First-principles data

[PET-OMat-S (machine-learned potential)] Y₂IrCuC (yttrium iridium copper carbide) (P4/mmm): V/N = 18.9 A^3/atom
[MACE-MPA-0 (machine-learned potential)] LiTlS (P3m1): V/N = 24.8 A^3/atom
[HSE06] CdGaAlSeS₂Te (P1): V/N = 26.2 A^3/atom
[r²SCAN-L] Na₂InGaSe₄ (sodium indium gallium selenide) (I4̄): V/N = 28.6 A^3/atom
[HSE06] Mo₂PdSi₃ (molybdenum palladium silicide) (Amm2): V/N = 13.9 A^3/atom
[PBEsol] B11 TiAg (P4/nmm), +1.6% uniaxial strain along [110]: V/N = 16.7 A^3/atom; vs experimental value: unstrained TiAg (P4/mmm): volume = 17.17 Å³/atom (diffraction)
[PET-MAD-S 1.6 (machine-learned potential)] YNbO4 (I41/amd): V/N = 14.5 A^3/atom; vs experimental value: YNbO4 (C2/c): volume = 12.36 Å³/atom (diffraction)
[HSE06] In₂Ti₂O₇ (indium titanium oxide) (C2/m): V/N = 13.6 A^3/atom
[mBEEF] Ni₄MnGe₃ (nickel manganese germanide) (Im3̄m) (remark: not the ground state): V/N = 12.1 A^3/atom
[PBEsol] SO₂ (Fdd2): V/N = 20.6 A^3/atom; vs experimental value: SO2 (Aea2): volume = 18.45 Å³/atom (143 K, diffraction)
[PET-OMAD-S (machine-learned potential)] PtAl₆Ge₂ (platinum aluminum germanide) (P6̄2m): V/N = 16.7 A^3/atom
[r²SCAN] Ta10MoW (C2/m), +1.5% biaxial strain in the (001) plane: V/N = 17.8 A^3/atom